Simulation summary

compound; space group; system; method; remark; result; lab value
AlBNP(112̄0) surface; P3m1; 7.9 Å slab; HSE06@PBE; -; theoretical VBM–CBM gap 2.50 eV; -
MoWS₄; P6̄m2; niobium atom occupying a tungsten lattice site, 1 in every 4 substituted; PBE+D3(BJ); -; ΔE_sub -0.68 eV; -
CdZn2Se3; P3m1; (11-20) surface, 4.2 Å film; PBE; -; E_vac − E_CBM 3.67 eV; -
AlGa₃N₃P; P3m1; carbon atom occupying a nitrogen lattice site (next to 1 Al and 3 Ga), 1 in every 12 substituted; PBEsol; -; "lattice parameter along the a axis 3.290 Å; c 11.11 Å; mean distance between the dopant and its 4 nearest neighbours 1.945 Å; volumetric strain based on volume per atom 0.044 %"; -
InSbTe₃; R3m; atomically thin sheet, number of layers: 3; PBEsol+D3(BJ); doubtful; vacuum work function 5.16 eV; -
InGa2Al3As4P2; P1; -; PBEsol; -; me* 0.09 m_e; -
PdTeSe; P3m1; -; PET-OMAD-S (machine-learned potential); -; average volume per atom 21.3 Å^3/atom; -
SnZrSe₂Te₂; P2/m; atomically thin sheet, number of layers: 2; PBE+D3(BJ); -; vacuum work function 5.40 eV; -
2H-SnS₂; P3̄m1; atomically thin sheet, number of layers: 2; revPBE+D3(BJ); -; valence band maximum below the vacuum level 6.55 eV; SnS2 (P-3m1): ionisation energy = 6.44 eV (single crystal, 300 K, slight surface contamination, possible band bending, XPS)
CrMn3Te4; P-3m1; (10-10) surface, 10.7 Å film; SevenNet-0 (machine-learned potential); not the ground state; surface formation energy 0.35 J/m²; -
SnTi₃Si₄S₁₆; I4̄m2; -; PET-MAD-S 1.6+D3(BJ) (machine-learned potential); -; Γ-point frequency of the computational cell's topmost phonon branch 597.1 1/cm; -
Al₃YN₄; Cm; -; SCAN; doubtful: it includes the strain energy of another functional's geometry; heat of formation -1.51 eV atom⁻¹; -
B₅P₃As₂; Imm2; germanium atom occupying a phosphorus lattice site (site 2 of 2), 1 in every 9 substituted; PBEsol; doubtful; ΔE_sub 1.90 eV; -
TiHfLaKO₆; F4̄3m; -; rSCAN; -; heat of formation -3.37 eV atom⁻¹; -
tiemannite (HgSe); -; (110)-oriented surface, 4.3 Å slab; rSCAN; -; E_vac − E_CBM 4.23 eV; -
3R-MoS2; R3m; sheet, 4 layers; PBE+D3(BJ); doubtful; valence band maximum below the vacuum level 5.06 eV; MoS2 (2H monolayer, P63/mmc): ionisation energy = 6.02 eV (monolayer, UPS)